| Formula | Symmetry | System | Theory | Remark | Result | experiment |
|---|---|---|---|---|---|---|
| tetragonal F5GeK2NaO | I4mm, No. 107 | +1.5% biaxial strain in the (110) plane | MACE-MPA-0+D3(BJ) (machine-learned potential) | - | volume 14.7 Å³ per atom | - |
| orthorhombic CdCu3Mg2Y3 | Amm2, No. 38 | -0.75% biaxial strain in the (001) plane | PET-OMAD-S (machine-learned potential) | - | volume 20.3 Å³ per atom | - |
| tetragonal In3N7Sc4 | I4/mmm, No. 139 | -0.5% biaxial strain in the (001) plane | DFT-PBEsol | - | electron effective mass m* 0.28 m_0 | - |
| trigonal Co6Ge3Ni2Si | P3m1, No. 156 | - | DFT (r2SCAN) | - | density of electronic states g(E) within roughly 0.4 eV on either side of the Fermi level 0.828 states/eV per atom; spin polarization near the Fermi level -39.39 %; largest atomic spin magnetic moment 1.503 μ_B | - |
| orthorhombic BMnZn | Cmmm, No. 65 | - | DFT (r2SCAN) | - | formation energy from the elements -0.08 eV/atom | - |
| monoclinic AgF6Pt | C2/m, No. 12 | - | OFR2 | doubtful: it includes the strain energy of another functional's geometry | formation energy from the elements -1.25 eV/atom | - |
| InAl4N2P3 | R3m | +1% biaxial strain in the (0001) plane | vdW-DF | doubtful: the gap is so narrow that the bands may be crossed or inverted | calculated minimum direct band gap 0.068 eV | - |
| Hf3TeS5 | P31m | - | r2SCAN+D3(BJ) | doubtful | volume 24.2 Å³ per atom | - |
| KBaP | F-43m | - | hybrid DFT (HSE06) | - | calculated VBM–CBM gap 1.79 eV | - |
| gamma-tungsten oxide (W18O49) | - | +1.5% biaxial strain in the (001) plane | DFT (r2SCAN) | - | volume 13.4 Å³ per atom | unstrained W18O49 (P2/m): volume 13.13 Å³/atom (diffraction) |
| CmPt2 | Fd-3m | at 3 GPa | DFT (r2SCAN) | - | net magnetic moment μ 2.35 μB per atom | - |
| monoclinic C30H10F6N2O4S2 | P21/c, No. 14 | - | r2SCAN+D3(BJ) | - | shortest bond length from H to its first coordination sphere 1.079 Å; longest H bond length in the first coordination shell 1.083 Å | - |
| rhombohedral MnS6Y2Zr | R3, No. 146 | spins up-up-down | hybrid DFT (HSE06) | - | net magnetic moment μ 0.17 μB per atom | - |
| AgZnGaSe3 | Cm | - | hybrid DFT (HSE06) | - | unit cell dimension a 13.62 Å; unit-cell edge length b 4.028 Å; unit-cell edge length c 5.951 Å; D_calc 5.423 g/cm3; average nearest-neighbor distance 2.451 Å; conventional-cell β 115.8 ° | - |
| MgCd3ZnS3Se2 | P1 | P1 order with 45% unlike pairs | hybrid DFT (HSE06) | - | ΔE relative to the Cm ordered structure (37% unlike pairs) -7.797 meV atom⁻¹ | - |
| cubic Cd6O8Si | Fm-3m, No. 225 | at 2 GPa | DFT (r2SCAN) | - | volume 13.0 Å³ per atom | - |
| monoclinic S6Sn2V | C2/m, No. 12 | - | HSE06+D3(BJ) | - | volume 20.4 Å³ per atom | - |
| cubic CoIrMgZr | F-43m, No. 216 | - | DFT-PBEsol | - | volume 15.2 Å³ per atom | - |
| NbAsO5 | P4/nmm | - | rSCAN | - | electron effective mass m* 1.43 m_0 | - |
| orthorhombic CdCo6Cu2Si3 | Cmmm, No. 65 | - | PET-OMat-S (machine-learned potential) | - | volume 11.6 Å³ per atom | - |
| hexagonal zinc indium sulfide | P63mc, No. 186 | - | HSE06@PBE | - | calculated VBM–CBM gap 1.24 eV | band gap 2.4 eV (hexagonal, powder, UV-vis diffuse reflectance) |
| CH4N2O | P-421m | at 3 GPa | rVV10 | - | calculated VBM–CBM gap 4.84 eV | CH4N2O (P-421m) at ambient pressure: optical gap 6.18 eV (optical data) |
| rhombohedral As7B6In | R3, No. 146 | - | hybrid DFT (HSE06) | - | electron effective mass m* 0.31 m_0 | - |
| trigonal BaBr6LaNa | P3, No. 143 | - | HSE03 | - | calculated VBM–CBM gap 4.93 eV | - |
| HfZrTa4Mo2C6 | Pm | -0.75% biaxial strain in the (010) plane | DFT-PBEsol | - | volume 12.1 Å³ per atom | - |
| rhombohedral Ag4Co3IrTe8 | R-3m, No. 166 | -2% biaxial strain in the (0001) plane | MACE-MPA-0 (machine-learned potential) | - | E_strain 6.519 meV atom⁻¹; average in-plane stress (tensile positive) -2.059 GPa | - |
| hexagonal Mo2S8TaTi | P-6m2, No. 187 | - | TPSS | - | density of electronic states g(E) within roughly 0.4 eV on either side of the Fermi level 0.306 states/eV per atom | - |
| tetragonal Ge2Hf2V | P4/mbm, No. 127 | - | DFT (LDA) | - | formation energy from the elements -0.66 eV/atom | - |
| orthorhombic AuNi4RuSi6 | Pmm2, No. 25 | - | DFT-PBEsol | - | formation energy from the elements -0.42 eV/atom | - |
| tetragonal AgGaHg2Te4 | I-42m, No. 121 | -1.5% biaxial strain in the (001) plane | revPBE0 | - | calculated minimum direct band gap 1.159 eV | - |
| monoclinic K3MgO12P3Zn2 | C2, No. 5 | - | SevenNet-l3i5 (machine-learned potential) | - | lowest ω_opt(Γ) (< 0 if imaginary) 33.60 cm⁻¹ | - |
| hexagonal Al2Nb | P6422, No. 181 | on the lattice of WAl2 | hybrid DFT (HSE06) | - | calculated VBM–CBM gap 0.00 eV | - |